Simulation summary

compound & space group & system & method & remark & result & lab value \\
\hline
Pb3SSeTe & P3m1 & - & DFT (r2SCAN) & - & volume 30.2 Å³/atom & - \\
Nb4GaC3 & P6_3/mmc & +1.6% biaxial strain parallel to (0001), zero out-of-plane strain & DFT (r2SCAN) & - & mean distance to the nearest neighbour 2.299 Å; shortest distance from Nb to its first shell of neighbours 2.185 Å; longest distance from Nb to its first shell of neighbours 2.282 Å & - \\
CuPdAu2In & P3m1 & - & PET-OMat-S (machine-learned potential) & - & volume 18.6 Å³/atom & - \\
Si5Se6 & C2/m & - & MACE-MPA-0 (machine-learned potential) & - & shear modulus (Hill average) 23.64 GPa; Young's modulus (Hill average) 56.01 GPa; Poisson's ratio (Hill average) 0.185; longitudinal speed of sound in a polycrystal 3.761 km/s; transverse speed of sound in a polycrystal 2.338 km/s; elastic Debye temperature 276.2 K & - \\
CrV3P4 & Pm & - & hybrid DFT (HSE06) & - & density of states within about 0.2 eV of the Fermi level 0.367 states/eV per atom & - \\
MgSn3PbSe5 & Cm & -0.5% uniaxial strain along [001] & DFT (PBEsol) & - & calculated band gap 0.00 eV & - \\
MnSeTe & P3m1 & - & DFT (LDA) & doubtful & volume 20.2 Å³/atom & - \\
TaPt & Pmma & - & DFT (r2SCAN) & - & volume 16.2 Å³/atom & - \\
Cu3Al & Pm-3m & lattice parameters set to Ni3Al values & MACE-MPA-0 (machine-learned potential) & - & bulk modulus 225 GPa & - \\
Mn3Sn2Se2 & R-3m & - & WC & - & net moment 0.73 μB/atom & - \\
IrCo5 & P-62m & - & LDA (VWN) & - & net moment 1.23 μB/atom & - \\
Sr3Li4Si2 & C2/m & - & DFT (PBEsol) & - & energy of formation -0.20 eV/atom & - \\
CuCl2 & - & 2D sheet & HSE03 & doubtful: this k-mesh is coarse for a metal & electron affinity 5.59 eV & - \\
Nb4TiC3 & P6_3/mmc & under 4 GPa & PBEsol+DMFT & - & largest lasting moment of a d shell in the paramagnet 0.347 μB; largest instantaneous moment of a d shell 1.693 μB; mass enhancement of the quasiparticles 1.174 & - \\
BaFeSbO6 & P312 & no spin & DFT (PBEsol) & - & energy relative to the ferromagnetic start 951.8 meV per Fe atom & - \\
ScBiS3 & R3c & -1% biaxial strain in the (0001) plane & DFT (PBEsol) & doubtful: two programs disagree under PBEsol & hole mass (harmonic mean over directions) 0.923 m_e & - \\
CrPt9Au2 & P4/mmm & - & DFT (r2SCAN) & doubtful & shear modulus (Hill average) 61.97 GPa; Young's modulus (Hill average) 171.0 GPa; elastic constant C11 298.9 GPa; elastic constant C12 209.6 GPa; elastic constant C13 205.0 GPa; elastic constant C33 301.8 GPa & - \\
PtPdV6Si4 & Pm & -2% axial strain in the [010] direction & DFT (r2SCAN) & - & density of states within about 0.4 eV of the Fermi level 0.688 states/eV per atom; energy relative to the unstrained cell 2.172 meV/atom; uniaxial stress, positive in tension -2.172 GPa & - \\
Mo4Rh8Co3Ir & Cm & - & vdW-DF-cx & - & net moment 0.11 μB/atom & - \\
RhNi6Au & P4/mmm & - & PET-OMat-S (machine-learned potential) & - & volume 12.2 Å³/atom & - \\
Fe5Ga4Si & P4/mmm & - & PET-OMat-S (machine-learned potential) & - & bulk modulus 175 GPa & - \\
NbWCN & Pm & -1.5% biaxial strain parallel to (001), zero out-of-plane strain & DFT (PBEsol) & - & density of states within about 0.2 eV of the Fermi level 0.281 states/eV per atom & - \\
Ag2NiGeSe4 & I-4 & FM & HISS & doubtful & volume 24.5 Å³/atom & - \\
CrPt4AuP & P4/mmm & lattice parameters set to CrPt4CoP values & AM05 & - & net moment 0.53 μB/atom & - \\
Sc5GaN6 & C2/m & - & PET-MAD-S 1.6 (machine-learned potential) & - & volume 11.0 Å³/atom & - \\
Ca2SiS4 & P2_1/m & lattice parameters set to Sr2SiS4 values & DD-r²SCANH & - & calculated band gap 4.51 eV & - \\
PbHg3SSe3 & P3m1 & biaxial ε_∥ = -1.5%, (0001) plane & vdW-DF & - & energy relative to the unstrained cell 2.782 meV/atom; mean in-plane stress, positive in tension -0.885 GPa & - \\
N & P21 & at 3 GPa & HSE06+D3 & - & calculated smallest direct gap 9.102 eV & N2 (Pa-3): optical gap 8.5 eV (film, 6 K, VUV absorption) \\
Se & Cmcm & - & r²SCAN+rVV10 & - & volume 29.2 Å³/atom & Se (P21/c): volume 30.28 Å³/atom (diffraction) \\
SrLiAs & P6_3/mmc & - & r²SCAN+rVV10 & - & mean electron mass 0.43 m_e & - \\
FePd6Ir & P4/mmm & - & PBEsol+DMFT & - & largest lasting moment of a d shell in the paramagnet 2.963 μB; largest instantaneous moment of a d shell 3.072 μB & - \\
Pt2CoNiAl6 & Pm & biaxial ε_∥ = +4.5%, (001) plane & WC & - & calculated band gap 0.00 eV & - \\